Calculated properties

We ran PBE+D2 on orthorhombic Ti2N2ClBr [Pmm2, #25] (+0.75% biaxial strain in the (001) plane) and found that its calculated VBM–CBM gap is 0.59 eV. We ran RPBE on orthorhombic iron tetraboride (FeB4) [Pnnm, #58] (at 2.5 GPa) and found that its mean atomic volume is 7.2 Å³ per atom. In experiments on FeB4 (Pnnm) at ambient pressure, the volume is 7.28 Å³/atom (diffraction). We ran optB88-vdW on cubic thallium hexachlorostannate (Tl2SnCl6) [Fm-3m, #225] and found that its calculated direct band gap is 1.762 eV. When rhombohedral Co3PdGeSi3 [R3, #146] (-2.4% uniaxial strain along [0001]) is calculated with PBE+rVV10L, the average DOS within approximately ±0.2 eV of the Fermi level is 0.431 states/eV per atom. When cubic BaZrO3 [Pm-3m] (started as R3m) is calculated with SevenNet-l3i5 (machine-learned potential), the energy relative to the Pm-3m phase is 0.00 meV/atom. We ran DFT-PBEsol on monoclinic Pb2MnS3 [C2/m, #12] and found that its formation energy from the elements is -0.49 eV/atom. We ran DFT-r2SCAN on a sheet of W4S3O5 (remark: doubtful) and found that its valence band maximum below the vacuum level is 5.41 eV. When trigonal GaAlAsSb [P3m1, #156] (-1.6% biaxial strain in the (0001) plane) is calculated with DFT (LDA) (remark: without LO-TO splitting), the highest phonon wavenumber at q = 0 (without LO–TO splitting) is 345 cm-1. When orthorhombic Sc3Ta3Al2N2 [Amm2, #38] (+1% uniaxial strain along [100]) is calculated with DFT-PBEsol, the maximum distance from N to its first-shell neighbors is 2.249 Å and the average transverse strain is -0.279 %. When orthorhombic NbMoIrAg [Pmm2, #25] (on the lattice of WMoIrAg) is calculated with rSCAN, the calculated VBM–CBM gap is 0.00 eV. When CuAu-ordered InGaP2 [P-4m2] is calculated with DFT-PBEsol, the mean atomic volume is 23.0 Å³ per atom. We ran DFT-r2SCAN on tetragonal Sc4InN5 [I4/m, #87] (-1% biaxial strain in the (001) plane) and found that its ΔE vs. the undeformed cell is 3.382 meV/atom and its avg. in-plane stress (+ = tension) is -4.408 GPa.